When pyrite-type lead dioxide(110) (7.6 Å film) is calculated with WC, the calculated band gap is 0.2 eV. Experiment gives bulk PbO2 (β, P42/mnm) an optical gap of 1.7 eV. When As4Ga3In2P(100) (Imm2) (8.2 Å film) is calculated with HSE06 hybrid DFT, the calculated band gap is 1.7 eV. We ran HISS+SOC on La2MgN2(110) (I4/mmm) (10.6 Å film) and found that its calculated band gap is 0.0 eV. When full-Heusler Fe2SiTi(110) (9.9 Å film) is calculated with HSE03, the calculated band gap is 0.0 eV. Experimentally, Fe2SiTi (full Heusler L2_1, Fm-3m) has a band gap of 0.4 eV (film, 300 K, optical absorption). When Fe4Ir(110) (I4/m) (13.7 Å film) is calculated with DFT (PBEsol), the calculated band gap is 0.0 eV. We ran HSE06 hybrid DFT on Ca2CrNbO6 (P2_1/c) (remark: not the ground state) and found that its calculated band gap is 3.5 eV. We ran HSE06 hybrid DFT on CaGa3Zn (I-4m2) and found that its calculated band gap is 0.0 eV. We ran HSE06 hybrid DFT on AsGa6P5 (C2) and found that its calculated band gap is 2.2 eV. When a slab model of the (11-20) surface of Hf3P4Ti (about 7 Å thick, with As for the outermost P) is calculated with HSEsol, the calculated band gap is 0.0 eV. We ran HSE12s on N3NbTiZr(010) (C2/c) (14.0 Å film) and found that its calculated band gap is 0.0 eV. When AlAu2Pd2 (I4/mmm) is calculated with optB88-vdW, the calculated band gap is 0.0 eV. When RbNaPb2SbAs (Cm) is calculated with DFT (PBEsol), the calculated band gap is 0.2 eV. When ScTeI (Pmmn) is calculated with HISS, the calculated band gap is 1.8 eV. When MoNb4(101) (I4/m) (8.8 Å film) is calculated with HSE06 hybrid DFT, the calculated band gap is 0.0 eV. We ran SCAN+rVV10 on a nanosheet of Sb2Te3 (antimony(III) telluride) (P-3m1) (2 layers) and found that its calculated band gap is 0.5 eV. As measured, bulk Sb2Te3 (R-3m) has a band gap of 0.28 eV. When Cd3S2Se3Zn2 (R3m) is calculated with HSE06 hybrid DFT, the calculated band gap is 1.6 eV.